formula, space group, system, functional, remark, result, expt.
Ga4SeTe5, No. 1, -, DFT (PBEsol), -, "highest phonon frequency at q = 0 for the cell used in the calculation 255.6 cm⁻¹; energy of mixing ΔE_mix (reference states: Ga2Se3 and Ga2Te3, both in space group Cc) 4.834 meV atom⁻¹; orientationally averaged effective hole mass (harmonic average) 0.215 m_e", -
CaCuP, No. 194, -, PET-OMat-S (machine-learned potential), -, E_form -0.9 eV atom⁻¹, -
4H-stannic sulfide, -, +1.12% shear strain between [1-100] and [0001], DD-r2SCANH, -, computed Eg 2.4 eV, "unstrained SnS2 (4-layer polytype, P63mc): band gap 2.22 eV (optical absorption)"
HfTe4, No. 124, -, HSEsol, -, computed Eg 0.0 eV, -
PSr2, No. 141, -, r2SCAN+SOC, -, E_form -1.0 eV atom⁻¹, -
La2Ru2GeSi, P4mm, at 2 GPa, hybrid DFT (HSE06), -, DOS near EF (about ±0.2 eV) 0.638 states/eV per atom, -
Hf8Fe3Ni, P422, -, DFT (PBEsol), -, theoretical density 13.06 g cm⁻³; mean nearest-neighbor separation 2.640 Å; unit-cell parameter a 6.161 Å; c lattice constant 5.539 Å; average distance from the Hf site to its 4 nearest neighbors 2.658 Å, -
CuGeY, No. 186, on the lattice of CuYSn, DFT (PBEsol), without LO-TO splitting, highest-frequency Γ mode without LO–TO splitting 187 cm⁻¹, -
GeSi3, No. 115, -1.5% biaxial strain in the (001) plane, PET-OMAD-S (machine-learned potential), -, directionally averaged lattice thermal conductivity κL at room temperature 67.21 W/m·K; lattice thermal conductivity perpendicular to the c axis at room temperature 68.91 W/m·K; lattice thermal conductivity parallel to c (300 K) 63.81 W/m·K; isotropic average of the lattice thermal conductivity tensor at room temperature in the absence of isotopic disorder 74.22 W/m·K, "Si0.75Ge0.25 (alloy, amorphous): thermal conductivity 0.76 W/(m K) (film, differential 3-omega)"
Li2Ca4PNSe2, I4/mmm, -, MACE-MPA-0 (machine-learned potential), doubtful: the cell and its end members may not have kept one structure, "energy of mixing ΔE_mix (reference states: LiCa2NSe and LiCa2PSe, both in space group P4/mmm) -13.21 meV atom⁻¹", -
Be2CdZn2S5, R3m, at 8 GPa, DFT (r2SCAN), without LO-TO splitting, highest-frequency Γ mode without LO–TO splitting 679 cm⁻¹, -
In2N2Zr, No. 166, -, rVV10, -, elastic tensor component C13 10.92 GPa; elastic tensor component C33 41.46 GPa; elastic tensor component C44 6.88 GPa; Poisson's ratio νH in the Hill approximation 0.295, -
AgCo2Zr2, No. 71, -0.75% biaxial strain in the (001) plane, DFT (r2SCAN), -, volume per atom 16 Å^3/atom, -
S5TeZn6, No. 8, -1% uniaxial strain along [010], hybrid DFT (HSE06), -, lowest zone-center optical phonon frequency (negative if imaginary) 49.12 cm⁻¹, -
palmierite-type barium orthovanadate, -, -1% biaxial strain in the (0001) plane, DFT (r2SCAN), -, strain along the (0001) plane normal 0.698 %, -
BaZrN2, P4/nmm, -, DFT (r2SCAN), -, E_form -1.6 eV atom⁻¹, -